* La3FeAl2O9 (P4/mmm, no. 123), at a pressure of 12 GPa: PET-OMat-S (machine-learned potential) volume 10.6 Å³/atom
* Li2SO (P63mc, no. 186): PBE (remark: doubtful: it includes the strain energy of another functional's geometry) formation energy -1.10 eV/atom
* Pb3SnNb2O9 (P4/mmm, no. 123): MACE-MPA-0 (machine-learned potential) (remark: without LO-TO splitting) highest zone-center phonon frequency 601 cm-1
* B2 YZn: WC density of states within about 0.2 eV of the Fermi level 1.138 states/eV per atom, mean Fermi velocity 2.925 10⁵ m/s, shear modulus (Hill average) 35.08 GPa, Young's modulus (Hill average) 89.72 GPa, elastic constant C11 97.91 GPa, elastic constant C12 52.41 GPa; vs measured: C11 = 99.7 GPa (single crystal, single-crystal measurement), C12 = 46.5 GPa (single crystal, single-crystal measurement)
* MoS2, sheet, +1% uniaxial strain along a shortest lattice vector: PBE electron affinity 4.34 eV
* ordered CdSe0.5Te0.5 (R3m, no. 160), (0001) in-plane biaxial strain of -1.5%: PBEsol (remark: without LO-TO splitting) highest zone-center phonon frequency 179 cm-1
* ZrTi3Si8 (C222), +0.5% biaxial strain in the (001) plane: PBE volume 14.9 Å³/atom
* Cu2ZnPbO4 (P-3m1, no. 164): SevenNet-l3i5 (machine-learned potential) volume 14.7 Å³/atom